compound, symmetry, case, method, calculated VBM–CBM gap [eV], experiment
orthorhombic Cs₂PbSnI₆, Pmc2₁, "+1.5% biaxial strain parallel to (001), zero out-of-plane strain", GGA-PBE, 2.1, "Cs2PbSnI6 (alloy, Pnma): band gap 1.35 eV (film, optical absorption onset)"
orthorhombic TiHf₂O₆, C222, -, HSEsol, 6.0, -
tetragonal GeAl₂HfO₆, P4/mmm, -, HSE06@PBE, 3.5, -
orthorhombic FeCoF₂Cl₂, Cmmm, -, GGA-PBE, 0.0, -
orthorhombic LaLuNi₂O₆, Imm2, nonmagnetic calculation, SCAN, 0.0, -
β-SbO2, C2/c, -, PBE+D3(BJ), 2.3, SbO2 (phase not stated): optical gap 2.95 eV (UV spectroscopy)
rhombohedral In₈TeSSe₆, R3m, "-3% biaxial strain parallel to (0001), zero out-of-plane strain", HSE06@PBE, 1.4, -
CdZnSSe, P3m1, at 6 GPa, GW (G₀W₀@PBE), 1.7, "Cd0.5Zn0.5S0.5Se0.5 (wurtzite, P63mc): band gap 2.45 eV (film, 300 K, optical transmission)"